{"formula": "Nb₄SiC₂Sb", "sg": "P-6m2, No. 187", "xc": "DFT-r2SCAN", "density of states N(E) averaged over approximately E_F ± 0.2 eV [states/eV per atom]": 0.480}
{"formula": "Cd5Cu", "sg": "Pmmm", "xc": "vdW-DF-cx", "density of states N(E) averaged over approximately E_F ± 0.2 eV [states/eV per atom]": 0.291}
{"formula": "Mg₂LaPd₂", "sg": "I4/mmm, No. 139", "xc": "DFT-r2SCAN", "density of states N(E) averaged over approximately E_F ± 0.2 eV [states/eV per atom]": 0.446, "ħω_p (directional average) [eV]": 4.840, "unscreened plasma energy in the basal plane [eV]": 4.777, "intraband plasma energy for polarisation parallel to the c axis [eV]": 4.963, "direction-averaged ρλ [10⁻¹⁶ Ω m²]": 14.28, "basal-plane resistivity scaling figure of merit (ρ_0λ) [10⁻¹⁶ Ω m²]": 14.60}
{"formula": "Ti₄C₂SbTe", "sg": "P-6m2, No. 187", "xc": "DFT-HSE06", "density of states N(E) averaged over approximately E_F ± 0.2 eV [states/eV per atom]": 0.458}
{"formula": "Mg2Hf4CN", "sg": "P-3m1", "case": "on the lattice of Mg2Ti4CN", "xc": "HSE12s", "density of states N(E) averaged over approximately E_F ± 0.2 eV [states/eV per atom]": 0.460}
{"formula": "Ta₂FeCoNi₄", "sg": "Cmmm, No. 65", "xc": "DFT (LDA)", "density of states N(E) averaged over approximately E_F ± 0.2 eV [states/eV per atom]": 0.996, "spin polarization near the Fermi level [%]": -52.22, "largest on-site spin moment [μ_B]": 1.341}
{"formula": "Ni₃In", "sg": "P6₃/mmc, No. 194", "case": "ε_biax = +4.5% in the (11-20) plane, all other strains zero", "xc": "HISS", "density of states N(E) averaged over approximately E_F ± 0.2 eV [states/eV per atom]": 0.320, "spin polarization near the Fermi level [%]": -15.30, "largest on-site spin moment [μ_B]": 0.943}
{"formula": "In2Ga2Sb3As", "sg": "P3m1", "xc": "r2SCAN+D4", "density of states N(E) averaged over approximately E_F ± 0.2 eV [states/eV per atom]": 0.057}
{"formula": "MgHfRhGa", "sg": "F-43m, No. 216", "xc": "revTPSS", "density of states N(E) averaged over approximately E_F ± 0.2 eV [states/eV per atom]": 0.492, "Fermi-surface average of v_F [10⁵ m/s]": 4.643}
{"formula": "CuAu₂", "sg": "C2/m, No. 12", "case": "lattice parameters set to PdAu₂ values", "xc": "DFT-PBEsol", "density of states N(E) averaged over approximately E_F ± 0.2 eV [states/eV per atom]": 0.289}
{"formula": "ordered V₃Al₀.₅Ga₀.₅", "sg": "Pm-3, No. 200", "xc": "OFR2", "density of states N(E) averaged over approximately E_F ± 0.2 eV [states/eV per atom]": 1.805}
{"formula": "SnPtS₂Te₂", "sg": "P3m1, No. 156", "case": "-1% equibiaxial strain in (0001)", "xc": "mBEEF", "density of states N(E) averaged over approximately E_F ± 0.2 eV [states/eV per atom]": 0.238}
{"formula": "CaPtZnAl₂", "sg": "I4mm, No. 107", "xc": "r2SCAN+D3(BJ)-ATM", "density of states N(E) averaged over approximately E_F ± 0.2 eV [states/eV per atom]": 0.455}
{"formula": "L10 NiFe", "sg": "P4/mmm, No. 123", "case": "uniaxial strain ε = +3% along [100]", "observed": "unstrained NiFe (alloy, Fm-3m): ordered moment = 2.6 μB (for Fe, neutron diffuse scattering)", "xc": "TPSS", "density of states N(E) averaged over approximately E_F ± 0.2 eV [states/eV per atom]": 0.636, "Fermi-surface average of v_F [10⁵ m/s]": 4.555, "spin polarization near the Fermi level [%]": -49.95, "largest on-site spin moment [μ_B]": 2.649, "tension-positive uniaxial stress [GPa]": 8.599}
{"formula": "Si4C3Ge", "sg": "Pmm2", "case": "-1% biaxial strain in the (001) plane", "xc": "rev-vdW-DF2", "density of states N(E) averaged over approximately E_F ± 0.2 eV [states/eV per atom]": 0.105, "mean biaxial stress (tension positive) [GPa]": -3.098}
{"formula": "Ba₂SrNa", "sg": "Pmmm, No. 47", "xc": "DFT-r2SCAN", "density of states N(E) averaged over approximately E_F ± 0.2 eV [states/eV per atom]": 1.063, "Fermi-surface average of v_F [10⁵ m/s]": 3.157, "ħω_p (directional average) [eV]": 2.555, "direction-averaged ρλ [10⁻¹⁶ Ω m²]": 28.42}